CaTiO3 (space group R-3), neutral O interstitial, 40-atom cell; HSE12s; calculated largest energy gap near the Fermi level: 5.460 eV; calculated gap between the highest occupied and lowest unoccupied levels: 5.460 eV; vs expt.: undoped CaTiO3 (orthorhombic perovskite, Pnma): band gap = 3.5 eV
tetragonal CuAlTe$_{2}$ (copper aluminum telluride) (space group I$\bar{4}$2d, tetragonal); HSE06; calculated largest energy gap near the Fermi level: 2.174 eV; calculated gap between the highest occupied and lowest unoccupied levels: 2.174 eV; vs expt.: band gap = 2.06 eV
orthorhombic Ga$_{3}$AlP$_{2}$As$_{2}$ (space group Fmm2, orthorhombic), tin replacing phosphorus, 1 in every 8 substituted; r²SCAN+D3(BJ)-ATM; calculated largest energy gap near the Fermi level: 0.927 eV; calculated gap between the highest occupied and lowest unoccupied levels: 0.000 eV
triclinic K$_{2}$SnSeTe (space group P$\bar{1}$, triclinic); HSE06; calculated largest energy gap near the Fermi level: 1.281 eV; calculated gap between the highest occupied and lowest unoccupied levels: 1.281 eV